cubic ordered Ta0.5Nb0.5W0.5Mo0.5 (F-43m, #216)
functional: PBEsol+DMFT
maximum PM-phase persistent d-shell moment: 0.051 μ_B
largest instantaneous d-shell moment m_inst: 1.739 μ_B
quasiparticle mass renormalisation: 1.046

orthorhombic CrB2 (Cmmm, #65), moments aligned ↑↑↓↓
functional: PBEsol+SOC
maximum spin magnetic moment on a single atom: 1.143 μ_B
largest magnitude of the atomic orbital moment μ_L: 0.015 μ_B
energy relative to the ferromagnetically initialized state: -29.63 meV per Cr atom
experiment: CrB2 (P6/mmm): ordered moment 0.5 μB (for Cr, in a cycloidal order, by neutron scattering, on a very thin sample)

chalcopyrite MgSiP2, +1% uniaxial deformation along [100]
functional: hybrid DFT (HSE06)
strong-absorption onset (α = 10 μm⁻¹): 3.538 eV
optical reflectance for 589 nm light: 23.94 %
RI at 589 nm: 2.916
optical extinction coefficient at a wavelength of 589 nm: 0.000
RI at 193 nm: 2.255
optical extinction coefficient at a wavelength of 193 nm: 2.631

trigonal CaPdPO6 (P312, #149), (0001)-plane biaxial strain: -3.6%
functional: DFT (r2SCAN)
average volume per atom: 11.0 Å3/atom

MgHf2Pt4Zn (R-3m)
functional: r2SCAN+SOC
average volume per atom: 16.6 Å3/atom

rhombohedral NbB2 (R-3m, #166)
functional: DFT (r2SCAN)
density of states within about 0.2 eV of the Fermi energy: 0.116 states/eV per atom

Cd4IrAuIn2 (P-6m2)
functional: DFT (r2SCAN)
average volume per atom: 20.7 Å3/atom

tetragonal La2NiO4 (I4/mmm, #139), (001)-plane biaxial strain: +2%
functional: DFT (PBEsol)
density of states within about 0.2 eV of the Fermi energy: 0.246 states/eV per atom
electron spin polarization in an energy window around E_F: -41.76 %
maximum spin magnetic moment on a single atom: 0.447 μ_B
experiment: unstrained La2NiO4 (phase not stated): ordered moment 1.68 μB (for Ni, neutron diffraction)

orthorhombic CN6O (Pnma, #62), pressurized to 1 GPa
functional: DFT (LDA)
computed E_gap: 3.34 eV

monoclinic BaP2O6 (C2/c, #15)
functional: hybrid DFT (HSE06)
computed minimum direct band gap: 7.250 eV

orthorhombic NiPdIn2 (Pmmm, #47), ordered variant in Pmmm
functional: hybrid DFT (HSE06)
computed E_gap: 0.00 eV

orthorhombic MgLa3O (Pmmm, #47)
functional: r2SCAN+rVV10
remark: doubtful: it includes the strain energy of another functional's geometry
formation enthalpy: -1.26 eV atom⁻¹